Computed values

Compound, Symmetry, System, Theory, Volume [Å³/atom], observed
1T-HfSe2, -, under 2 GPa, rev-vdW-DF2, 23.6, -
Sn3SbO4F3, "R3, #146", -, WC, 17.2, -
D022 TiAl3, "I4/mmm, #139", -, DFT-LDA, 15.2, -
In3P2Sb, I-4m2, -, PET-OMat-S (machine-learned potential), 29.6, -
Mg4Rh3Ni, "R-3m, #166", -, DFT-LDA, 14.0, -
V2Al, "Cmcm, #63", -, r²SCAN+D3(BJ), 13.6, -
DyPtBi, "F-43m, #216", -, PET-OMat-S (machine-learned potential), 25.5, -
Cs2PdH4, "P4_2/mnm, #136", +1.2% [001] uniaxial strain, DFT (PBEsol), 23.5, -
HfPt2, "I4/mmm, #139", -, PET-OMat-S (machine-learned potential), 17.4, -
Cs2K2Cd4AsP3, "Cm, #8", under 2 GPa, CHGNet 0.3.0 (machine-learned potential), 29.1, -
CaMgSbH, "P4/nmm, #129", -, DFT (PBEsol), 20.2, -
LiIrGa2, Fm-3m, -, PET-OMat-S (machine-learned potential), 14.2, volume 13.53 Å³/atom (diffraction)